Calculated properties

Calculations on MgVO<sub>2</sub> in Fd-3m with r²SCAN+U yield a magnetic moment of 0.00 μ_B/atom. With r²SCAN+rVV10, we obtain for SrCaAu<sub>2</sub>As<sub>2</sub> in Pmma a formation enthalpy of -1.01 eV per atom. Calculations on Li<sub>3</sub>Be<sub>2</sub>(PO<sub>4</sub>)F<sub>4</sub> in I-4 with r²SCAN yield a mean atomic volume of 10.0 Å3/atom. Calculations on Ba2PdTeO6 in I4/m with HSE yield a calculated energy band gap of 2.38 eV. With r²SCAN, we obtain for Sc<sub>2</sub>GaN<sub>3</sub> in P6<sub>3</sub>/mmc a density of 4.43 g/cm^3, an energy relative to competing phases of 236 meV/atom and a cohesive energy (E<sub>coh</sub>) of 5.64 eV per atom. Calculations on RuIrTeO<sub>6</sub> in P2<sub>1</sub> with r²SCAN+rVV10 yield a largest local moment of 0.85 μ_B, a spontaneous magnetization of 0.00 T and a magnitude of the spin polarization at the Fermi level of 0.00 %. With r²SCAN+rVV10, we obtain for BaMgSn2Se6 in P212121 a density of 5.17 g/cm^3, an energy relative to competing phases of 24 meV/atom and a cohesive energy (E<sub>coh</sub>) of 3.76 eV per atom. With r²SCAN+rVV10, we obtain for KYSe2 in R-3m a magnetic moment of 0.00 μ_B/atom. With r²SCAN, we obtain for FeAl<sub>4</sub> in C2/m (no spin) a formation enthalpy of -0.14 eV per atom. Calculations on calcium selenide (CaSe) in P6<sub>3</sub>/mmc with r²SCAN yield a formation enthalpy of -2.25 eV per atom. In the lab, CaSe (Fm-3m) shows a formation enthalpy of -368.2 kJ/mol, or -1.908 eV/atom (single crystal, 298 K). With r²SCAN+U+rVV10, we obtain for Li2CuO2 in Immm a largest local moment of 0.66 μ_B, a spontaneous magnetization of 0.00 T and a ferromagnetic stabilization energy relative to the lowest competing magnetic order of -3 meV per magnetic atom. Experiment gives it an ordered moment of 0.92 μB (for Cu, very low temperature) and a saturation moment per atom of 0.198 μB (single crystal, in a saturating field, 1.45 K, pulsed-field magnetization to 60 T). Calculations on Ta<sub>3</sub>Ni<sub>4</sub>WTe<sub>4</sub> in P2/m with r²SCAN+rVV10 yield a shear modulus of 27 GPa and a Young's modulus of 70 GPa. With r²SCAN+rVV10, we obtain for HfSn3O5 in Pca21 a calculated energy band gap of 1.95 eV. Calculations on the Ti<sub>3</sub>W<sub>6</sub>Co(001) surface in P4/mmm with r²SCAN yield a workfunction of 4.15 eV. Calculations on LiSrCuO2 in Cm (no spin) with r²SCAN yield a calculated energy band gap of 2.02 eV. Calculations on GaV<sub>4</sub>O<sub>10</sub> in C2/m with r²SCAN yield a density of 3.72 g/cm^3, an energy relative to competing phases of 192 meV/atom, a cohesive energy (E<sub>coh</sub>) of 5.65 eV per atom and a DOS at the Fermi level of 0.14 per eV per atom. Calculations on lithium oxide (Li<sub>2</sub>O) in Fddd with r²SCAN yield a formation enthalpy of -1.64 eV per atom. In the lab, Li2O (cubic, Fm-3m) shows a formation enthalpy of -597.9 kJ/mol (298.15 K). Calculations on GeW<sub>2</sub>O<sub>6</sub> in P2<sub>1</sub>/c with r²SCAN yield a magnetic moment of 0.00 μ_B/atom. With r²SCAN, we obtain for Nb<sub>12</sub>VO<sub>12</sub> in Im-3m a density of 7.41 g/cm^3, an energy relative to competing phases of 71 meV/atom, a cohesive energy (E<sub>coh</sub>) of 6.70 eV per atom and a DOS at the Fermi level of 0.26 per eV per atom. With r²SCAN, we obtain for silver aluminate (AgAlO<sub>2</sub>) in I-4m2 a formation enthalpy of -2.04 eV per atom. With G0W0 with the Bethe-Salpeter equation (from r²SCAN), we obtain for Zn<sub>7</sub>Be<sub>5</sub>Si<sub>6</sub>O<sub>24</sub> in P1 an energy of the lowest-lying direct excitonic state at the G₀W₀+BSE level of 6.22 eV. With r²SCAN+rVV10, we obtain for AlBSF<sub>4</sub> in Fmm2 a magnetic moment of 0.00 μ_B/atom. With r²SCAN, we obtain for K<sub>3</sub>BaNb<sub>2</sub>Mo<sub>2</sub>O<sub>12</sub> in Fdd2 a bulk elastic modulus of 187 GPa. With HSE06+D3, we obtain for CoIr<sub>2</sub>S<sub>5</sub> in C2/c (remark: the magnetic order is undecided) a magnetic moment of 0.12 μ_B/atom. Calculations on ScRuSn in F-43m with the learned potential PET-MAD, at its own relaxed structure and not DFT's yield a volume after relaxation with a machine learning potential of 21.10 Å3/atom, an E<sub>f</sub> (MLIP energies, MLIP-relaxed geometries) of -0.345 eV per atom and a ΔE<sub>MLIP</sub> vs. competing phases (all phases MLIP-relaxed) of 272 meV/atom. With r²SCAN+U, we obtain for CuCd4O5 in C2/c a shear modulus of 50 GPa and a Young's modulus of 135 GPa. Calculations on Mn<sub>2</sub>VS<sub>4</sub> in C2/m with r²SCAN+rVV10 (remark: the magnetic order is undecided) yield a magnetic moment of 1.00 μ_B/atom. With HSE, we obtain for AlO(NO<sub>3</sub>) in I-4 a calculated energy band gap of 5.64 eV. Calculations on BiMg<sub>2</sub>Se<sub>3</sub>F in P2<sub>1</sub>/c with r²SCAN+rVV10 yield a density of 5.67 g/cm^3, an energy relative to competing phases of 68 meV/atom and a cohesive energy (E<sub>coh</sub>) of 3.72 eV per atom. With r²SCAN, we obtain for the W<sub>2</sub>Al<sub>4</sub>Si(401) surface in C2/m a surface energy σ of 2.16 J/m^2. With G0W0 from r²SCAN, we obtain for RbTlI4 in Pnna (start: r²SCAN) a smallest vertical quasi-particle gap at the G₀W₀ level with an r²SCAN reference of 3.45 eV and a lowest direct bandgap relative to the fundamental bandgap (one-shot GW from r2SCAN) of 0.00 eV. With r²SCAN, we obtain for ScMo<sub>2</sub>Re<sub>2</sub>C<sub>4</sub> in P-3m1 (along: 0 0 1) an ideal tensile strength along the c axis of 57.2 GPa and an elongation at peak tensile stress of 13 %.